Simulation summary

compound & space group & case & theory & remark & result & experiment \\
\hline
Fe6SnGe & P4/mmm & - & r2SCAN & - & V/N 13.2 Å³/atom & - \\
CdZn$_{3}$S$_{2}$Se$_{2}$ & Amm2 & - & r2SCAN & - & ε(0) 9.4 & - \\
CrPb$_{2}$ & P6$_{2}$22 & - & HSE06 & not the ground state & calculated electronic band gap 0.00 eV & - \\
BaSr$_{3}$ZnAu & Pmm2 & - & HSE06 & doubtful: it relaxed to a cell whose proportions differ from the given one's by over 8% & calculated electronic band gap 0.00 eV & - \\
HfMnRu$_{2}$ & P4/mmm & - & r2SCAN & - & ΔE$_{f}$ -0.49 eV per atom & - \\
BaMgO$_{2}$ & Cmcm & - & PET-OMAD-S (machine-learned potential) & - & Θ$_{D}$ (elastic) 361.7 K & - \\
MgTiPdIn & P4mm & - & HSE06 & - & calculated electronic band gap 0.00 eV & - \\
Pd6Ge2Si & P-62m & - & optPBE-vdW & - & electronic DOS in a window of about ±0.2 eV centered on the Fermi energy 0.244 states/eV per atom & - \\
NbIr$_{3}$ & Pm-3m & ε_[110] = +1%, uniaxial & HSE06 & - & calculated electronic band gap 0.00 eV & - \\
PtAgCu2 & I4/mmm & - & r2SCAN & - & (ρλ)_ab 12.31 10⁻¹⁶ Ω m²; out-of-plane (c-axis) ρλ product 8.856 10⁻¹⁶ Ω m² & - \\
Ti$_{3}$TeSe$_{5}$ & P31m & - & LDA & - & electronic DOS in a window of about ±0.4 eV centered on the Fermi energy 0.417 states/eV per atom & - \\
Hf$_{3}$ZrCN$_{3}$ & Pm-3m & +1.6% (110) biaxial strain & PET-OMat-S (machine-learned potential) & - & energy relative to the unstrained structure 9.055 meV/atom; half-trace of the in-plane stress tensor (compression negative) 7.388 GPa & - \\
CuBiW$_{2}$O$_{8}$ & P1 & +0.5% (001) biaxial strain & PBEsol & without LO-TO splitting & ω$_{max}$(Γ) 873 cm-1 & - \\
Mn$_{2}$Ge & P6$_{3}$/mmc & - & r2SCAN & - & V/N 13.8 Å³/atom & - \\
RbLi2As & R-3m & - & PBEsol & - & direction-averaged hole mass m$_{h}$ (harmonic mean) 0.292 m₀; Voigt–Reuss–Hill shear modulus 14.56 GPa; VRH Young's modulus 35.37 GPa; elastic constant C$_{11}$ 71.61 GPa; elastic constant C$_{12}$ 10.62 GPa & - \\
rock-salt InP & - & - & LDA & without LO-TO splitting & ω$_{max}$(Γ) 178 cm-1 & InP (zinc blende, F-43m): highest zone-centre phonon 305 cm⁻¹ (single crystal, 300 K, Raman scattering) \\
LiAlS2 & I-42d & - & PBEsol+SOC & - & electron effective mass 0.43 m₀ & - \\
Ta$_{4}$Nb$_{2}$Mo & Cmmm & - & HSE12 & - & calculated electronic band gap 0.00 eV & - \\
PtSBr$_{2}$ & P2$_{1}$/m & +1% (100) biaxial strain & LDA & - & calculated smallest direct gap 1.164 eV & - \\
Rb2AuI & P4/mmm & - & WC & - & V/N 37.4 Å³/atom & - \\
Zn3CdAt8 & P-3m1 & - & rVV10 & - & V/N 36.7 Å³/atom & - \\
Al7P2Bi3Sb2 & R3m & - & PET-MAD-S 1.6 (machine-learned potential) & - & V/N 27.9 Å³/atom & - \\
BaCaPt$_{2}$N$_{2}$ & P-4m2 & - & r2SCAN+SOC & - & ΔE$_{f}$ -0.80 eV per atom & - \\
ScIn$_{2}$YN$_{4}$ & C2/m & - & r2SCAN & doubtful & direction-averaged hole mass m$_{h}$ (harmonic mean) 0.436 m₀ & - \\